{"compound": "MgIrZn2", "space_group": "I-4m2", "method": "PET-OMat-S (machine-learned potential)", "remark": "without LO-TO splitting", "top zone-centre optical mode [1/cm]": 302}
{"compound": "TiPd7", "space_group": "Fm-3m", "method": "GFN1-xTB (tight binding)", "K_0 [GPa]": 147}
{"compound": "CuCrO2", "space_group": "Cmcm", "system": "under uniaxial strain of -1.5% in the [100] direction", "method": "PET-OMat-S (machine-learned potential)", "V/N [Å³/atom]": 11, "experiment": "unstrained CuCrO2 (R-3m): volume = 10.91 Å³/atom (diffraction)"}
{"compound": "LiBO2", "space_group": "C2/c", "method": "MACE-MPA-0+D3(BJ) (machine-learned potential)", "lowest zone-center optical phonon frequency (negative if imaginary) [1/cm]": 139.5}
{"compound": "Cu2SiSe3", "space_group": "Imm2", "system": "on the lattice of Cu2SiS3", "method": "DFT-LDA", "electronic DOS in a window of about ±0.2 eV centered on the Fermi energy [states/eV per atom]": 0.057}
{"compound": "In3RhGa2", "space_group": "Immm", "method": "optB86b-vdW", "electronic DOS in a window of about ±0.2 eV centered on the Fermi energy [states/eV per atom]": 0.437}
{"compound": "WPt5Al4", "space_group": "P4/mmm", "method": "GGA-PBEsol", "V/N [Å³/atom]": 14}
{"compound": "PbHfO3", "space_group": "R3m", "system": "-0.75% biaxial strain in the (0001) plane", "method": "HSE06 hybrid DFT", "calculated E_gap [eV]": 4.2, "experiment": "unstrained PbHfO3 (perovskite, Pbam): band gap = 3.4 eV (optical measurement)"}
{"compound": "SrThI6", "space_group": "R-3", "method": "SG4", "calculated minimum direct band gap [eV]": 3.335}
{"compound": "MnFe2Pt", "space_group": "R-3m", "method": "GGA-PBEsol", "remark": "not the ground state", "longitudinal sound velocity v_l (polycrystalline) [km/s]": 4.858, "v_t (polycrystal) [km/s]": 2.478, "θ_D from elastic constants [K]": 352.3}
{"compound": "LiAlS2", "space_group": "P-4m2", "method": "TM", "average electron effective mass [mₑ]": 0.48}
{"compound": "Ni3AgN", "space_group": "Pm-3m", "system": "(001) biaxial strain, ε = -3%", "method": "r2SCAN meta-GGA", "net magnetization [Bohr magnetons per atom]": 0.2}
{"compound": "β-CoGa", "system": "ε = +2% along [001], all other strain components zero", "method": "SG4", "remark": "doubtful: the average over energy may be far from the value at the Fermi level itself, and can even change the other way", "electronic DOS in a window of about ±0.2 eV centered on the Fermi energy [states/eV per atom]": 0.669, "mean magnitude of the group velocity on the Fermi surface [10⁵ m/s]": 2.707}
{"compound": "TaZrTi2N4", "space_group": "Pmm2", "method": "PBEsol+DMFT", "max. long-lived d moment (PM state) [μB]": 0.140, "maximum equal-time d-shell moment [μB]": 1.432, "effective mass enhancement": 1.137}
{"compound": "Sc4Cu3Ag", "space_group": "Im-3m", "method": "GGA-PBEsol", "longitudinal sound velocity v_l (polycrystalline) [km/s]": 5.103, "v_t (polycrystal) [km/s]": 2.634, "θ_D from elastic constants [K]": 339.1}
{"compound": "PdO2", "space_group": "P6_3mc", "system": "(0001) biaxial strain, ε = +0.5%", "method": "M06-SX", "calculated E_gap [eV]": 3.0}